Q: What does Stillinger-Weber (force field) give for HgZnSeTe (P3m1)?
A: The bulk modulus K is 55 GPa.

Q: What does DFT-PBE give for Li2MnF6 (P42/mnm)?
A: The bulk modulus K is 49 GPa.

Task: estimate the DFT-r2SCAN result for HfW (Cmmm, orthorhombic).
Answer: bulk modulus K 190 GPa

Q: What does vdW-DF2 give for fcc gold?
A: The bulk modulus K is 106 GPa.
Experiment gives it a bulk modulus of 180 GPa (fcc).

Task: estimate the DFT-PBEsol result for B3 aluminum phosphide.
Answer: bulk modulus K 87 GPa
In the lab, it shows a bulk modulus of 95 GPa.

Q: What does PET-OMat-S (machine-learned potential) give for Nb$_2$TiVO$_8$ (C2/m, monoclinic)?
A: The bulk modulus K is 187 GPa.

Q: What does PET-OMAD-S (machine-learned potential) give for Hf$_2$SiC (P4/mmm, tetragonal)?
A: The bulk modulus K is 173 GPa.

Task: estimate the DFT-r2SCAN result for AgSe (F-43m, cubic).
Answer: bulk modulus K 57 GPa

Q: What does DFT-PBEsol give for HfWC$_2$ (P4/mmm, tetragonal)?
A: The bulk modulus K is 321 GPa.

Task: estimate the PBE+SOC result for Se (P3121) (remark: doubtful: it relaxed to a cell whose proportions differ from the given one's by over 8%).
Answer: bulk modulus K 9 GPa
When Se (P3121) is measured, the bulk modulus is 8.3 GPa (298 K).

Q: What does SevenNet-l3i5 (machine-learned potential) give for CuSc₂SiN₄ (P6̄m2)?
A: The bulk modulus K is 147 GPa.

Q: What does MACE-MPA-0 (machine-learned potential) give for InGe (F-43m) (at 4 GPa)?
A: The bulk modulus K is 53 GPa.

Q: What does SevenNet-l3i5 (machine-learned potential) give for CoRuPt2Ni4 (Pmmm)?
A: The bulk modulus K is 218 GPa.

Task: estimate the DFT-PBE result for cubic cadmium telluride.
Answer: bulk modulus K 35 GPa
Experimentally, CdTe (F-43m) has a bulk modulus of 42 GPa (zincblende).

Q: What does DFT-PBE give for NbTiSi2 (P-6m2)?
A: The bulk modulus K is 148 GPa.

Q: What does PET-OMat-S (machine-learned potential) give for WTaAl$_{10}$ (P312, trigonal)?
A: The bulk modulus K is 112 GPa.

Q: What does PET-OMat-S (machine-learned potential) give for ordered GeSe$_{0.5}$S$_{0.5}$ (P4/mmm, tetragonal)?
A: The bulk modulus K is 68 GPa.

Task: estimate the BLYP result for vacancy-ordered double perovskite rubidium hexachlorostannate.
Answer: bulk modulus K 10 GPa

Q: What does MACE-MPA-0 (machine-learned potential) give for Fe$_5$Pt$_2$Ni$_4$Ag (Pmm2, orthorhombic)?
A: The bulk modulus K is 182 GPa.

Task: estimate the DFT (LDA) result for cristobalite-type boron phosphate (I-4, tetragonal).
Answer: bulk modulus K 62 GPa
Experiment gives BPO4 (I-4) a bulk modulus of 56 GPa (powder, high-pressure X-ray diffraction).

Q: What does MACE-MPA-0 (machine-learned potential) give for Li2NaPb (Fm-3m)?
A: The bulk modulus K is 29 GPa.

Task: estimate the GFN1-xTB (tight binding) result for ST12 germanium.
Answer: bulk modulus K 59 GPa
Experimentally, it has a bulk modulus of 76 GPa (Ge-III, st12, pressure derivative fixed at 5, compression).

Task: estimate the DFT-PBE result for rocksalt silicon carbide (Fm-3m, cubic).
Answer: bulk modulus K 245 GPa
When SiC (phase not stated) is measured, the bulk modulus is 224 GPa.

Q: What does PET-OMat-S (machine-learned potential) give for RuCoNi$_2$Al$_4$ (Pmmm, orthorhombic)?
A: The bulk modulus K is 171 GPa.

Q: What does MACE-MPA-0 (machine-learned potential) give for CuCo (P-6m2, hexagonal)?
A: The bulk modulus K is 162 GPa.

Task: estimate the Stillinger-Weber (force field) result for Hg4TeSSe2 (Pm).
Answer: bulk modulus K 52 GPa

Task: estimate the DFT-r2SCAN result for Hg₃SSeTe (P3m1).
Answer: bulk modulus K 47 GPa

Task: estimate the SevenNet-0 (machine-learned potential) result for Pd2Pt3 (I4/mmm).
Answer: bulk modulus K 204 GPa

Q: What does SevenNet-0 (machine-learned potential) give for Nb$_4$CN$_2$ (I4/mmm, tetragonal)?
A: The bulk modulus K is 231 GPa.

Q: What does r2SCAN+rVV10 give for EuTe (Fm-3m)?
A: The bulk modulus K is 39 GPa.
Experimentally, EuTe (Fm-3m) has a bulk modulus of 35.7 GPa (77.6 K).

Q: What does PET-OMAD-S (machine-learned potential) give for Mo$_3$CB$_2$ (Amm2, orthorhombic)?
A: The bulk modulus K is 280 GPa.

Q: What does MACE-MPA-0 (machine-learned potential) give for Ni$_6$BPb$_2$ (P-62m, hexagonal)?
A: The bulk modulus K is 99 GPa.